DFT results

SnPd3La4 [Pmm2] by r2SCAN+rVV10 -> volume per atom 27.0 Å3/atom
Ni2Be [I4/mmm] by r²SCAN -> volume per atom 9.2 Å3/atom
gadolinium oxynitrate [Aem2] by r2SCAN+rVV10 -> volume per atom 12.3 Å3/atom
InZr4N2 [Cmcm] by r²SCAN -> volume per atom 16.6 Å3/atom
Hf2CuKSe5 [Cmcm] by r²SCAN -> volume per atom 25.8 Å3/atom
BaTe2F10 [C2/c] by r2SCAN+rVV10 -> volume per atom 14.7 Å3/atom
Cd8Hg3CaS12 [P1] by HSEsol -> volume per atom 25.1 Å3/atom
HfGe [Immm] by r²SCAN -> volume per atom 21.0 Å3/atom
MnMgTe2 [Pna21] by r2SCAN+rVV10 -> volume per atom 32.2 Å3/atom
Co5ZrSi3 [P63/m] by r²SCAN -> volume per atom 12.0 Å3/atom
VMg4O5 [C2/m] by HSE06 -> volume per atom 9.4 Å3/atom
InNi2Sc2 [P4/mbm] by r²SCAN -> volume per atom 16.9 Å3/atom
HfSe [Fm-3m] by r²SCAN -> volume per atom 19.7 Å3/atom
MnAs2Se4 [R-3m] by r2SCAN+rVV10 -> volume per atom 22.4 Å3/atom
In7MnAs8S32 [I-4] by r2SCANh -> volume per atom 26.2 Å3/atom
MgAlSi [Pnma] by r²SCAN -> volume per atom 17.4 Å3/atom
InBi2Te4 [R-3m] by rev-vdW-DF2 -> volume per atom 33.4 Å3/atom
Be8AlSn7As16 [I-4] by r2SCANh -> volume per atom 21.8 Å3/atom
Y4AgTe [P21/m] by r2SCAN+rVV10 -> volume per atom 27.6 Å3/atom
copper(I) tetracyanoborate [P-43m] by r²SCAN -> volume per atom 15.6 Å3/atom
Ir2CaSr3O9 [P21/c] by r²SCAN -> volume per atom 13.2 Å3/atom; vs experiment: volume = 13.20 Å³/atom (300 K, diffraction)
tantalum monophosphide [I41md] by r²SCAN -> volume per atom 15.7 Å3/atom
Sn2Au2Sr [P4/nmm] by r²SCAN -> volume per atom 25.2 Å3/atom
Bi5Ba3 [Fdd2] by r2SCAN+rVV10 -> volume per atom 38.7 Å3/atom